Simulation summary

| compound | symmetry | system | functional | volume per atom [Å³ per atom] | experiment |
|---|---|---|---|---|---|
| hexagonal Cu3In2Ge | P6/mmm | - | LDA | 16.7 | - |
| monoclinic PtV2S4Se2 | C2/m | - | BEEF-vdW | 20.1 | - |
| tetragonal Y2ScGaN | P4/mmm | - | r2SCAN+SOC | 19.8 | - |
| hexagonal LaInO3 | P6_3/mmc | under uniaxial strain of -1% in the [11-20] direction | r2SCAN+SOC | 15.7 | unstrained LaInO3 (Pnma): volume 13.97 Å³/atom (295 K, diffraction) |
| rhombohedral AgTaCl6 | R-3 | external pressure of 1.5 GPa | PBEsol | 22.7 | - |
| BaLaCu2Sb2 | P-3m1 | - | r2SCAN | 27.0 | - |
| LaNiAl4Ge2 | R-3m | -2% biaxial strain in the (0001) plane | HSE06 | 18.9 | - |
| tetragonal BaLa2Ag3 | P4/mmm | - | PBEsol | 28.2 | - |